Calculations on rhombohedral AgNi2Sn4 in R-3m, no. 166 with r²SCAN+rVV10 yield a volume per atom of 19.5 Å³ per atom.
Calculations on orthorhombic InLaZn2 in Pmma, no. 51 with DFT-r2SCAN yield a volume per atom of 22.3 Å³ per atom.
With DFT-r2SCAN, we obtain for orthorhombic Co7Ti2 in Fmmm, no. 69 (remark: doubtful) a volume per atom of 12.0 Å³ per atom.
With MS0, we obtain for cubic Cs3NbPo4 in I-43m, no. 217 a volume per atom of 52.1 Å³ per atom.
With vdW-DF2, we obtain for orthorhombic BiNbTi6 in Amm2, no. 38 a volume per atom of 19.4 Å³ per atom.
Calculations on black orthorhombic caesium lead iodide with PET-MAD-S 1.6 (machine-learned potential) yield a volume per atom of 46.1 Å³ per atom. In the lab, CsPbI3 (Pnma) shows a volume of 47.46 Å³/atom (295 K, diffraction).
Calculations on cubic InNi2Sn3 in Pn-3m, no. 224 with DFT-HSE06 yield a volume per atom of 19.7 Å³ per atom.
With DFT-r2SCAN, we obtain for monoclinic Ti2W in P2_1/m, no. 11 a volume per atom of 16.5 Å³ per atom.
With DFT-r2SCAN, we obtain for tetragonal AuBr7Cs2 in I4/mmm, no. 139 a volume per atom of 37.7 Å³ per atom.
Calculations on triclinic O16TiW7 in P1, no. 1 with DFT-PBEsol yield a volume per atom of 10.0 Å³ per atom.
With PET-MAD-S 1.6 (machine-learned potential), we obtain for tetragonal Br4CsH2K in I422, no. 97 a volume per atom of 31.8 Å³ per atom.
With MACE-MPA-0 (machine-learned potential), we obtain for CoAg3Zn4 in P4/mmm a volume per atom of 15.1 Å³ per atom.
Calculations on tetragonal GaZr2 in I4/mcm, no. 140 with r²SCAN+rVV10 yield a volume per atom of 20.2 Å³ per atom. When it is measured, the volume is 20.39 Å³/atom (diffraction).
With Stillinger-Weber (force field), we obtain for monoclinic Hg3S2Te3Zn2 in Cm, no. 8 a volume per atom of 27.4 Å³ per atom.
Calculations on monoclinic Ca3Ga2Ge4 in C2/m, no. 12 with PET-MAD-S 1.6 (machine-learned potential) yield a volume per atom of 22.2 Å³ per atom.
Calculations on orthorhombic LuPtSi in Fdd2, no. 43 with PET-MAD-S 1.6 (machine-learned potential) yield a volume per atom of 18.9 Å³ per atom.